First-principles data

1. calcium silicon nitride (CaSiN2) in #122: r2SCAN+rVV10 mean atomic volume 11.9 Å³/atom [experimental value: CaSiN2 (Pbca): volume = 12.11 Å³/atom (150 K, diffraction)]
2. cesium gold oxide CsAuO in #139: r2SCAN formation enthalpy -0.95 eV per atom
3. Eu-Ga compound EuGa in #63: PBE magnetic moment per atom 3.58 μ_B/atom
4. Sc-Sn compound Sc5Sn3 in #193: r2SCAN volumetric elastic modulus 77 GPa, elastic shear modulus 56 GPa, modulus of elasticity 135 GPa
5. SrNi2GeP in #129: PBEsol mean atomic volume 16.2 Å³/atom
6. Ca3O(OH)4 in #164: r2SCAN+rVV10 magnetic moment per atom 0.00 μ_B/atom
7. BiPtOsO6 in P312: r2SCAN maximum local magnetic moment 1.28 μ_B, volume magnetization μ0M 0.00 T, energy advantage of parallel spin alignment over the best alternative arrangement -58 meV per magnetic atom
8. lithium nickel boride LiNi3B2 in #66: PBE formation enthalpy -0.30 eV per atom
9. lithium tantalum oxide LiTaO2 in #194: HSEsol theoretical electronic band gap 2.73 eV
10. PbGeF8 in #148: r2SCAN ΔE for F2 release 1.46 eV per molecule, first-step weight loss due to F2 release 8.8 %
11. iron fluoride Fe4F13 in #123: r2SCAN+U formation enthalpy -2.46 eV per atom
12. PbPdCl6 in R-3m: DD-r2SCANH with spin-orbit coupling smallest vertical gap relative to the band gap Eg, both from DD-r2SCANH 0.00 eV
13. Na2ThF6 in Immm: r2SCAN formation enthalpy -3.81 eV per atom
14. Heusler Rh2MnAl: r2SCAN density 8.79 g cm⁻³, decomposition energy ΔEd (compound minus competing phases) -24 meV/atom, cohesive energy 5.27 eV per atom, total DOS at the Fermi energy 0.47 per eV per atom
15. dilead molybdate (Pb2MoO5) in #12: r2SCAN density 6.99 g cm⁻³, decomposition energy ΔEd (compound minus competing phases) -4 meV/atom, cohesive energy 4.96 eV per atom [experimental value: density = 7.1 g/cm³ (single crystal)]
16. gold phosphide Au2P7 in #12: r2SCAN magnetic moment per atom 0.00 μ_B/atom
17. lithium europium arsenide LiEuAs in #194: PBE theoretical electronic band gap 0.00 eV
18. Ir4GeSi3 in #6: r2SCAN density 13.22 g cm⁻³, decomposition energy ΔEd (compound minus competing phases) 18 meV/atom, cohesive energy 6.42 eV per atom, total DOS at the Fermi energy 0.46 per eV per atom
19. magnesium vanadium oxide Mg3V2O5 in #12: r2SCAN+U theoretical direct gap Eg^dir 2.44 eV
20. LaCoAlCmO6 in #4: r2SCAN+U mean atomic volume 10.8 Å³/atom
21. mercury(II) oxide (HgO) in #138, gap: HSE06, wavelength: 589, thickness: 500: r2SCAN with independent particles and HSE06's gap, at long wavelengths n(0) (IPA) 2.25, static birefringence Δn (IPA) 0.016 [experimental value: HgO (montroydite, Pnma): size of the birefringence = 0.28 (at 671 nm, greatest minus least index, Li light); HgO (montroydite, orthorhombic, Pnma): refractive index = 2.5 (at 589 nm, single value)]
22. nickel trifluoride (NiF3) in #15: r2SCAN+U theoretical electronic band gap 0.00 eV
23. europium rhodium silicide Eu2RhSi3 in #25: r2SCAN formation enthalpy -0.75 eV per atom
24. Mg4Ni3O5(OH)2F2 in #156: r2SCAN+U formation enthalpy -2.23 eV per atom
25. Li-Y-Ga compound LiYGa in #71: PBE mean atomic volume 21.3 Å³/atom
26. Mn8FeGe in P4/nmm: r2SCAN maximum local magnetic moment 3.70 μ_B, volume magnetization μ0M 0.76 T, spin polarization ratio at the Fermi energy (absolute value) 1 %, energy advantage of parallel spin alignment over the best alternative arrangement -166 meV per magnetic atom
27. GdRe4GeSi in #10: r2SCAN maximum local magnetic moment 7.05 μ_B, volume magnetization μ0M 0.00 T, spin polarization ratio at the Fermi energy (absolute value) 0.0 %, energy advantage of parallel spin alignment over the best alternative arrangement -2 meV per magnetic atom
28. (CO2)(Cl2) in #12: r2SCAN+D4 magnetic moment per atom 0.00 μ_B/atom
29. iron molybdenum nitride Fe2Mo3N6 in #182: r2SCAN density 7.16 g cm⁻³, decomposition energy ΔEd (compound minus competing phases) -6 meV/atom, cohesive energy 5.42 eV per atom, total DOS at the Fermi energy 0.05 per eV per atom
30. copper zinc gallium selenide CuZn2GaSe4 in #82: r2SCAN+rVV10 formation enthalpy -0.69 eV per atom
31. CaCu2Si2 in I4/mmm: r2SCAN formation enthalpy -0.43 eV per atom
32. Hf-Ga compound HfGa2 in #141: PBE formation enthalpy -0.45 eV per atom